DFT results

BaIrNiSi2 [I-4m2, tetragonal] was studied in LDA (remark: doubtful: it includes the strain energy of another functional's geometry), where its E_f equals -0.66 eV per atom.
NaSe (disodium diselenide) [P63/mmc, hexagonal] was studied in r2SCAN+SOC (remark: doubtful: it includes the strain energy of another functional's geometry), where its E_f equals -0.99 eV per atom. In experiments on it, the formation enthalpy is -193.9 kJ/mol (reaction calorimetry in liquid ammonia).
Within PET-MAD-S 1.6 (machine-learned potential), BeCdZnTe3 [P3m1, trigonal] is found to have an E_f of -0.50 eV per atom.
In4AsP3S4 [Cm, monoclinic] was studied in MACE-MPA-0 (machine-learned potential), where its E_f equals -0.26 eV per atom.